First-principles data

We ran r2SCAN with independent particles and HSE06's gap, where absorption reaches 1 per μm on CsTa3O6(SeO3)2 (P-3m1) (on the r2SCAN structure) and found that its calculated optical energy gap is 4.66 eV.

When cesium bismuth bromide (P-3m1, no. 164) (using the r2SCAN-rVV10 relaxed structure) is calculated with G0W0 and the Bethe-Salpeter equation, for the lowest exciton, which may be dark or indirect, the calculated optical energy gap is 3.75 eV. In the lab, it shows an optical gap of 2.84 eV (at the exciton peak, at room temperature, by spectroscopic ellipsometry, on a single crystal).

When rocksalt lithium chloride (Fm-3m, no. 225) (r2SCAN-optimized structure) is calculated with r2SCAN with independent particles and G0W0's gap, where absorption reaches 1 per μm, the calculated optical energy gap is 9.56 eV. Experimentally, it has a band gap of 9.4 eV (rock salt, mostly low-temperature values).

We ran G0W0 and the Bethe-Salpeter equation, for the lowest exciton, which may be dark or indirect on Ba2HgS5 (Pnma) (on the r2SCAN+rVV10 structure) and found that its calculated optical energy gap is 2.64 eV.